Simulation summary

At the r2SCAN meta-GGA level, orthorhombic platinum monogermanide (PtGe) in Imm2 (in the unit cell of SnGe) shows an electronic density of states near the Fermi level (within about 0.4 eV) of 0.509 states/eV per atom and a highest Gamma-point phonon wavenumber of the calculated cell of 225.6 cm⁻¹.
At the HISS+SOC level, orthorhombic Mg-Sc-Zn compound MgSc2Zn in Cmmm shows a calculated band-gap energy of 0.0 eV.
At the OFR2 level, cubic Ta-Rh compound TaRh7 in Fm-3m shows an atomic volume of 14 A^3/atom.
At the DFT-LDA level, B1 zinc oxide (-0.5% [001] uniaxial strain) shows a lowest optical phonon frequency at Γ (imaginary shown as negative) of 237.1 cm⁻¹.
According to r2SCAN+D3(BJ)-ATM, tetragonal B2AsN in P-4m2 (+1% biaxial strain parallel to (001)) has an atomic volume of 10 A^3/atom.
According to DFT (PBEsol), orthorhombic In2SnTeO8 in Cmmm (remark: doubtful) has a mean high-frequency relative permittivity of 4.866 and a n_avg (long-wavelength limit, mean over directions) of 2.206.
According to DFT (PBEsol), tetragonal calcium magnesium hydride CaMg2H6 in P4/mmm (remark: without LO-TO splitting) has a highest-frequency Γ mode without LO–TO splitting of 1728 cm⁻¹.
According to PET-OMat-S (machine-learned potential), trigonal Al2BP3 in P3m1 (at a pressure of 6 GPa) has an atomic volume of 17 A^3/atom.
According to r2SCAN+D3(BJ)-ATM, CsClF6 in R-3 (+1.6% biaxial strain in the (0001) plane) has an atomic volume of 17 A^3/atom.
At the DD-RSH-CAM level, Li3TaTe4 in P-43m shows a calculated band-gap energy of 3.3 eV.
At the HSE06 hybrid DFT level, HfTa3Cr8 in P-4m2 (remark: without LO-TO splitting) shows a highest-frequency Γ mode without LO–TO splitting of 407 cm⁻¹.
At the HSE06 hybrid DFT level, CsAlH4 in F-43m shows a calculated direct gap Eg,dir of 5.766 eV, an isotropic shear modulus μ (Hill approximation) of 4.42 GPa, a polycrystalline Young's modulus (Hill) of 11.01 GPa, a second-order elastic constant C11 of 15.75 GPa, a second-order elastic constant C12 of 2.93 GPa and a second-order elastic constant C44 of 3.43 GPa.
According to DFT (PBEsol), triclinic indium aluminum selenide InAlSe2 in P-1 (remark: doubtful) has an electron effective mass m* of 0.27 m_0.
At the DFT-LDA level, rhombohedral magnesium cadmium zinc sulfide Mg2CdZnS4 in R3m shows a ΔEf of -1.1 eV per atom.
At the MACE-MPA-0 (machine-learned potential) level, Cs2Sn2Cl5I in Amm2 shows a ΔEf of -1.5 eV per atom.
At the DD-RSH-CAM level, 2H beta-gallium selenide (+2% biaxial strain in (10-10), no Poisson relaxation) shows a calculated band-gap energy of 2.3 eV. Experiment gives unstrained GaSe (P63/mmc) a band gap of 2.0 eV.
According to PET-OMAD-S (machine-learned potential), rhombohedral Mg-Pb compound Mg2Pb3 in R-3m (remark: without LO-TO splitting) has a highest-frequency Γ mode without LO–TO splitting of 190 cm⁻¹.
At the r2SCAN meta-GGA level, monoclinic ScYTl2Te3S in Pm shows a lowest optical phonon frequency at Γ (imaginary shown as negative) of 26.88 cm⁻¹.
At the PET-OMAD-S (machine-learned potential) level, Ca3PBr3 in Pm-3m (remark: without LO-TO splitting) shows a highest-frequency Γ mode without LO–TO splitting of 222 cm⁻¹.
At the r2SCAN meta-GGA level, cubic Sc-Rh-Pd-Cd compound ScRhPdCd in F-43m shows a D_calc of 9.137 g cm⁻³, a mean distance to the closest neighbouring atom of 2.787 Å, an a of 6.436 Å and an average of the 8 shortest interatomic distances from the Pd site of 2.787 Å.
At the M11-L level, cubic La-Ca-Au compound La3CaAu in Pm-3m (remark: doubtful: the run may have ended in a false, metastable or unconverged electronic or spin state) shows an electronic density of states near the Fermi level (within about 0.2 eV) of 1.172 states/eV per atom.
According to DFT-LDA, rhombohedral calcium cadmium zinc selenide CaCd2Zn2Se5 in R3m has a ΔEf of -0.8 eV per atom.
According to r2SCAN meta-GGA, TaSb2 in I4/mmm has a ρ0λ along c of 11.48 10⁻¹⁶ Ω m².
According to DFT (PBEsol), orthorhombic Ta-V-Ga compound TaVGa in Imma (-1% biaxial strain parallel to (100)) has an electronic density of states near the Fermi level (within about 0.2 eV) of 0.719 states/eV per atom, an energy difference ΔE with respect to the unstrained lattice of 3.230 meV/atom and a direction-averaged in-plane stress σip (positive for tension) of -3.470 GPa.
According to HSE06 hybrid DFT, MgCdZnS3 in Imm2 (remark: doubtful: it includes the strain energy of another functional's geometry) has a ΔEf of -1.1 eV per atom.
According to PET-OMAD-S+D3(BJ) (machine-learned potential), monoclinic yttrium aluminum telluride YAlTe3 in P21/m has a lowest optical phonon frequency at Γ (imaginary shown as negative) of 21.16 cm⁻¹.
At the AM05 level, LiRbKAs in F-43m (remark: without LO-TO splitting) shows a highest-frequency Γ mode without LO–TO splitting of 148 cm⁻¹.
At the r2SCAN meta-GGA level, cubic Nb-Ag-Cu compound NbAgCu4 in F-43m shows a D_calc of 9.470 g cm⁻³, a mean distance to the closest neighbouring atom of 2.555 Å, an a of 6.833 Å and an average of the 16 shortest interatomic distances from the Ag site of 2.864 Å.
According to PET-OMat-S (machine-learned potential), tetragonal Sr-Mn-Sn compound SrMn2Sn2 in I4/mmm (remark: doubtful: the cell is unstable against strain in DFT) has a bulk modulus K of 38 GPa.
At the PET-MAD-S 1.6 (machine-learned potential) level, tetragonal Zr-Ti-Ru compound ZrTi2Ru3 in P4/mmm shows a lowest optical phonon frequency at Γ (imaginary shown as negative) of 84.60 cm⁻¹.
According to GW (G0W0 from PBEsol), tetragonal zinc aluminum selenide (ZnAl2Se4) in I-42m has a calculated direct gap Eg,dir of 3.313 eV. In experiments on ZnAl2Se4 (I-4), the band gap is 3.52 eV (13 K, optical energy gap).
According to r2SCAN meta-GGA, CuMgZnAlS4 in I-4 has a D_calc of 3.249 g cm⁻³, a mean distance to the closest neighbouring atom of 2.303 Å, an a of 5.416 Å, a c-axis length of 10.75 Å, a mean separation ⟨d⟩ between zinc and its 4 closest neighbors of 2.335 Å and a mean separation ⟨d⟩ between magnesium and its 4 closest neighbors of 2.431 Å.